Simulation summary

Zn2SnSiN4 in I-4, at 600 K by r2SCAN => lattice contribution to the thermal conductivity parallel to a 18 W/(m K), κph ∥ b 18 W/(m K), κL,c 18 W/(m K)
orthorhombic Hg3CdTe4 in Pmn21, at 300 kelvin by r²SCAN+rVV10 => lattice thermal conductivity κL 0.42 W/(m K), lattice thermal conductivity without isotope scattering 0.42 W/(m K), κ_lat (grain size 100 nm) 0.36 W/(m K), thermal diffusivity of the lattice 0.36 mm²/s, ρc_v 1.17 MJ/(m³ K), anharmonic phonon linewidth as a percentage of phonon frequency (weighted by heat capacity) 7.5
monoclinic Rb4MgCdPb2 in C2/m, at 300 kelvin by r2SCAN => lattice contribution to the thermal conductivity parallel to a 0.45 W/(m K), κph ∥ b 0.46 W/(m K), κL,c 0.58 W/(m K)
GaSe in P-6m2, at 300 K by r²SCAN+rVV10 => lattice thermal conductivity κL 18 W/(m K), lattice thermal conductivity without isotope scattering 19 W/(m K), κ_lat (grain size 100 nm) 7.9 W/(m K), thermal diffusivity of the lattice 11 mm²/s, ρc_v 1.59 MJ/(m³ K), anharmonic phonon linewidth as a percentage of phonon frequency (weighted by heat capacity) 0.70 [experimental value: thermal conductivity = 2 W/(m K) (single crystal, along c, 300 K, read from curves of Guseinov & Rasulov 1966)]